DFT results

Crystal & Symmetry & System & experiment & Functional & Result \\
\hline
Ta2NiS5 & Cmcm & - & band gap 0.3 eV (single crystal, 15 K, electronic Raman scattering) & BEEF-vdW & computed electronic band gap 0.00 eV \\
Zn2MoO4(TeO3) & P21 & - & volume 14.14 Å³/atom (293 K, diffraction) & r²SCAN0 & mean atomic volume 14.0 A^3/atom \\
rock salt silver(I) bromide & Fm-3m & on the r2SCAN structure & refractive index 2.2 (infrared) & r²SCAN with independent particles and r²SCAN's gap, at long wavelengths & optical index n 2.31; optical birefringence 0.000 \\
LaCu2 & P6/mmm & - & volume 20.81 Å³/atom (diffraction) & AM05 & mean atomic volume 19.9 A^3/atom \\
211 MAX phase chromium aluminium carbide & - & - & bulk modulus 138 GPa (sound velocities) & HSEsol & incompressibility 120 GPa \\
post-perovskite calcium iridate & - & - & saturation moment per atom 0.008 μB (polycrystal, 5 K, SQUID magnetometry) & DFT-r2SCAN & net spin moment 0.20 μ_B/atom \\
iodargyrite (silver(I) iodide) & - & - & formation enthalpy -62 kJ/mol (hexagonal, 298 K) & PBE+D3 & formation energy per atom -0.15 eV/atom \\
YCd4O(BO3)3 & Cm & - & volume 11.94 Å³/atom (293 K, diffraction) & PBE0 & mean atomic volume 11.9 A^3/atom \\
γ-germanium(IV) nitride & Fd-3m & - & - & DFT-HSE06 & computed electronic band gap 3.48 eV \\
Li2SO4·H2O & P21 & - & formation enthalpy -411.57 kcal/mol for Li2SO4(H2O) (298 K) & RPBE & formation energy per atom -1.51 eV/atom \\
L12-ordered Fe3Pt & - & - & volume 14.49 Å³/atom (diffraction) & r²SCANh & mean atomic volume 13.3 A^3/atom \\
argutite (germanium oxide) & - & - & bulk modulus 258 GPa (argutite, isothermal) & AM05 & incompressibility 224 GPa \\